optB88-vdW predicts that Ba2ZrTiO6 (P4/mmm, No. 123) (uniaxial strain ε = -1.5% along [110]) (remark: doubtful) has a direction-averaged hole mass mh (harmonic mean) of 1.207 m_e.
optB88-vdW gives rock-salt hafnium nitride (-1.2% equibiaxial strain in (001)) (remark: without LO-TO splitting) a top zone-centre optical mode of 529 cm-1.
PET-MAD-S 1.6 (machine-learned potential) gives Li2MgSn (Fm-3m) a cell volume per atom of 18 Å³ per atom.
TASK predicts that MgZnSSe (P3m1) (+1.5% biaxial strain in the (0001) plane) has a conduction-band effective mass of 0.25 m_e.
DFT (r2SCAN) predicts that Mo5B6 (Cmmm, No. 65) (-1.5% equibiaxial strain in (001)) has a density of electronic states g(E) within roughly 0.4 eV on either side of the Fermi level of 0.378 states/eV per atom.
DFT (PBE) predicts that Ca2PF (P-3m1, No. 164) (remark: doubtful) has a direction-averaged hole mass mh (harmonic mean) of 0.534 m_e.
PBE+D3(BJ) predicts that W3MoSe2Te6 (Pm) has an a-axis lattice constant of 6.251 Å, a b of 3.413 Å, a cell parameter along the c axis of 13.35 Å, a density of 9.162 g/cc, an avg. NN distance rNN of 2.650 Å and an angle β between the conventional lattice vectors a and c of 90.07 deg.
DFT-LDA predicts that Mg3Cd4HgS8 (Pm, No. 6) has a formation energy from the elements of -0.9 eV/atom.
DFT (PBE) predicts that Ba3HfZr2O9 (Cmmm, No. 65) (-1% equibiaxial strain in (001)) has an a-axis lattice constant of 5.915 Å, a b of 17.74 Å, a cell parameter along the c axis of 4.248 Å, a density of 6.831 g/cc, an avg. NN distance rNN of 2.267 Å and a min. O–1NN distance of 2.078 Å.
DFT (r2SCAN) predicts that InCuO (P4_222, No. 93) has an a-axis lattice constant of 6.943 Å, a cell parameter along the c axis of 4.415 Å, a density of 6.066 g/cc and an avg. NN distance rNN of 1.986 Å.
LAK gives cesium hexafluorogermanate (Fm-3m, No. 225) (remark: doubtful: it includes the strain energy of another functional's geometry) a formation energy from the elements of -3.1 eV/atom.
DFT (PBE) predicts that a nanosheet of SnSTe (constrained to the MoSTe lattice) (remark: doubtful) has an E_vac − EF of 5.5 eV.
GLLB-SC predicts that cesium peroxide (Immm, No. 71) (uniaxial strain ε = +2% along [001]) has a calculated energy band gap of 4.8 eV.
HSE06@PBE predicts that Li2ClI (R-3m, No. 166) (-1.2% equibiaxial strain in (10-10)) has a calculated energy band gap of 4.2 eV.
Experiment gives unstrained SrAu5 (P6/mmm) a volume of 21.10 Å³/atom (diffraction). PET-OMat-S (machine-learned potential) predicts that SrAu5 (P6/mmm) (-0.75% uniaxial strain along [0001]) has a cell volume per atom of 22 Å³ per atom.
PBE+D3(BJ) gives CsCl-type AgLi (Pm-3m) a density of electronic states g(E) within roughly 0.2 eV on either side of the Fermi level of 0.288 states/eV per atom, a ⟨vF⟩ of 8.900 10⁵ m/s, a polycrystalline shear modulus in the Voigt-Reuss-Hill approximation of 20.23 GPa, a Hill Young's modulus EH of 53.94 GPa, a second-order elastic constant C11 of 64.14 GPa and a second-order elastic constant C12 of 48.90 GPa.
DFT (PBEsol) predicts that MgCdHgSe3 (P3m1, No. 156) has a formation energy from the elements of -0.6 eV/atom.
DFT (PBE) gives GaAlPSb (Pmm2, No. 25) a bulk modulus B of 59 GPa.
DFT (PBEsol) predicts that HfNb2Mo3N6 (P3m1) (+1.5% uniaxial strain along [1-100]) has a cell volume per atom of 10 Å³ per atom.
Measurements on SiO2 (P3221) at ambient pressure find a volume of 12.54 Å³/atom (diffraction). rigid-ion Morse (force field) predicts that silica (I4/mmm, No. 139) (under 3 GPa) has a cell volume per atom of 17 Å³ per atom.
DFT-LDA gives BaFe2PAs (I4mm, No. 107) (uniaxial strain ε = +3.6% along [110]) a calculated energy band gap of 0.0 eV.
r2SCAN+D3(BJ) predicts that CdSSe4 (Pmn2_1, No. 31) has a calculated min. direct gap of 0.908 eV.
Measurements on Ca2MgH4As2O10 (P-1) find a density of 3.57 g/cm³ (talmessite, measured specific gravity). DFT (PBEsol) gives talmessite (Ca2MgH4As2O10) a density of 3.507 g/cc, an avg. NN distance rNN of 1.558 Å, an a-axis lattice constant of 5.565 Å, a b of 5.890 Å, a cell parameter along the c axis of 6.995 Å and an average distance from the As site to its 4 nearest neighbors of 1.716 Å.
PET-OMat-S (machine-learned potential) predicts that V6PtPd (P4/mmm) has a cell volume per atom of 14 Å³ per atom.